At the DFT-PBEsol level, Vac_Al⁰ (site 2 of 3) in Ag₂Al₅ (R3̄m) (calculated in a cell of 28 atoms) shows an electronic DOS in a window of about ±0.4 eV centered on the Fermi energy of 0.344 states/eV per atom.
At the DFT-PBE level, the (001) Mo₂CoS₄ surface (C2/m) (16.1 Å thick film) shows an electronic DOS in a window of about ±0.2 eV centered on the Fermi energy of 0.599 states/eV per atom.
At the rVV10 level, Hᵢ⁰ in W₂MoS₆ (Cm) (calculated in a cell of 36 atoms) shows a calculated widest band gap in the vicinity of the Fermi level of 0.847 eV and a calculated HOMO-LUMO gap of 0.000 eV.
According to DFT-PBEsol, the (11-20) surface of Al2O3 (R-3) (4.8 Å film) has an ionization potential (IP) of 7.07 eV.
At the DFT-r2SCAN level, the (112̄0) TaWC surface (P3m1) (7.7 Å thick film) shows an electron work function of 3.92 eV.
According to DFT-PBEsol, the (0001) surface of hcp Pd (P63/mmc) (13.9 Å film) has an electron work function of 5.42 eV. In experiments on Pd (Fm-3m), the work function is 5.1 eV (approximate value, as contact metal).
At the PBE+D3 level, Te_Br in demicheleite-(Br) (BiSBr) (x_Te = 25%) shows a total spin moment per cell of 0.999 μ_B and a highest spin magnetic moment among all atomic sites of 0.486 μ_B.
At the rev-vdW-DF2 level, an ultrathin sheet of Hf₃TiS₈ (P2/m) (number of layers: 1) shows an ionization potential (IP) of 6.35 eV.
According to DFT-PBEsol, the (010) marcasite FeTe₂ surface (Pnnm) (12.3 Å thick film) (remark: doubtful) has an E_surf of 1.11 J m-2.
At the LAK level, Al_Ge (site 1 of 2) in HfZrGe₂O₈ (I4̄m2) (1 out of 6) (remark: doubtful) shows a total spin moment per cell of 1 μ_B.
According to DFT-PBEsol, Sb_Ge in SiGeO₄ (Cmmm) (1 out of 4) (remark: doubtful: it includes the strain energy of another functional's geometry) has a substitution energy E_sub of 3.72 eV.
According to DFT-PBEsol, an ultrathin sheet of PbSe (Cmcm) (layer count 3) has a calculated electronic band gap of 0.92 eV. Experiment gives bulk PbSe (halite, Fm-3m) a band gap of 0.26 eV (298 K).
According to DFT-r2SCAN, MgZn₃O₄ (R3m) has a calculated minimum direct energy gap of 1.565 eV. When Mg0.25Zn0.75O (alloy, wurtzite, P63mc) is measured, the band gap is 3.8 eV (film, 300 K, optical absorption).
At the DFT-PBE level, the (010) ScGaAlN₃ surface (Imm2) (4.4 Å thick film) shows an E_surf of 0.87 J m-2.
According to revPBE+D3, the (11-20) surface of Sr2Cl2BrI (R3m) (4.8 Å film) has an ionization potential (IP) of 5.90 eV.
At the DFT-PBEsol level, Ge_In in Ag₆InSn (P4/mmm) (1 out of 4) shows a lattice constant a of 4.165 Å, a lattice constant c of 8.221 Å, a mean distance between the dopant and its 12 nearest neighbours of 2.903 Å and a ΔV_atom/V_atom of -0.543 %.